Crystal & Symmetry & Case & Method & Remark & Result & lab value \\
\hline
orthorhombic In$_3$AlP$_2$N$_2$ & Pmm2, no. 25 & - & r2SCAN & doubtful: the gap is so narrow that the bands may be crossed or inverted & calculated minimum direct energy gap 0.045 eV & - \\
hexagonal CaCu$_2$Au$_3$ & P6/mmm, no. 191 & constrained to the CaCu$_2$Zn$_3$ lattice & PBEsol+D3(BJ) & - & average DOS within approximately ±0.2 eV of the Fermi level 0.307 states/eV per atom & - \\
tetragonal ZnPbP$_2$ & P$\bar{4}$m2, no. 115 & - & PET-MAD-S 1.6 (machine-learned potential) & without LO-TO splitting & top zone-centre optical mode 302 1/cm & - \\
Zr2NbN3 & Immm & - & HSE06 & - & calculated bandgap energy 0.00 eV & - \\
trigonal Ga$_3$Al$_3$P$_2$Sb$_4$ & P3m1, no. 156 & -1.5% axial strain in the [11$\bar{2}$0] direction & PET-OMat-S (machine-learned potential) & without LO-TO splitting & top zone-centre optical mode 405 1/cm & - \\
trigonal YAgTe$_2$ & P$\bar{3}$m1, no. 164 & - & B3PW91 & - & average volume per atom 29.1 Å3/atom & - \\
orthorhombic MnNi$_5$ & Cmmm, no. 65 & - & PBEsol & - & K$_0$ 209 GPa & - \\
orthorhombic Ag$_2$HgGeSe$_2$Te$_2$ & Fmm2, no. 42 & uniaxially strained by +3% along [100], zero transverse strain & r2SCAN & without LO-TO splitting & top zone-centre optical mode 234 1/cm & - \\
trigonal AlB$_2$P$_3$ & P3m1, no. 156 & - & HSE06 & doubtful & calculated bandgap energy 0.48 eV & - \\
cubic SrPdCu$_4$ & F$\bar{4}$3m, no. 216 & - & PBEsol & - & frequency of the lowest Γ-point optical mode (negative values denote imaginary frequencies) 81.19 1/cm & - \\
orthorhombic IrSi$_2$ & Cmce, no. 64 & - & PET-OMat-S (machine-learned potential) & - & average volume per atom 15.0 Å3/atom & - \\
tetragonal BaB$_2$C$_2$ & I4/mcm, no. 140 & - & HSE06 & - & calculated minimum direct energy gap 0.895 eV & - \\
MgInAlTe4 & I-4 & - & HLE17 & - & electron band mass 0.28 m_e & - \\
zircon-type scandium orthovanadate & - & 8 GPa & MACE-MPA-0 (machine-learned potential) & - & frequency of the lowest Γ-point optical mode (negative values denote imaginary frequencies) 84.24 1/cm & - \\
rhombohedral AuGeAs & R3m, no. 160 & constrained to the AuSiAs lattice & r2SCAN & - & frequency of the lowest Γ-point optical mode (negative values denote imaginary frequencies) 66.84 1/cm; average electronic part of the relative permittivity 11.88; n$_{avg}$ (long-wavelength limit, mean over directions) 3.447 & - \\
rock-salt GaN & Fm-3m & - & r2SCAN0 & - & calculated minimum direct energy gap 5.195 eV & GaN (wurtzite, P63mc): band gap 3.5 eV \\
tetragonal MoPtNi$_2$ & I4/mmm, no. 139 & - & PBEsol & - & ΔE$_f$ -0.16 eV/atom & - \\
cubic AgCu$_7$ & Fm$\bar{3}$m, no. 225 & - & PBEsol & - & K$_0$ 159 GPa & - \\
Pd5AgSi & P4/mmm & - & PBEsol & - & stiffness matrix element C33 239.8 GPa; stiffness matrix element C44 57.56 GPa; Hill-averaged Poisson ratio 0.359; isotropic aggregate V$_P$ 4.898 km/s; v$_t$ (polycrystal) 2.300 km/s; Debye temperature derived from elastic moduli 312.2 K & - \\
BaAcGaO4 & I4mm & - & r2SCAN+D3(BJ) & - & ε$_s$ 22.8 & - \\
Li2Ga2Se3Te & C2 & - & HSE06 & - & ρ 4.312 g/cc; average nearest-neighbor distance 2.477 Å; unit cell dimension a 12.52 Å; cell length b 5.935 Å; unit-cell edge length c 6.054 Å; β angle of the conventional unit cell 117.5 deg & - \\
trigonal TlCdAsCl$_6$ & P312, no. 149 & - & HSE06 & - & calculated bandgap energy 3.75 eV & - \\
tetragonal NbRh$_2$Al$_3$ & P4/mmm, no. 123 & - & PBEsol & - & average volume per atom 14.2 Å3/atom & - \\
monoclinic K$_2$SnZn$_2$Te$_4$ & C2/m, no. 12 & - & PBEsol & - & ΔE$_f$ -0.60 eV/atom & - \\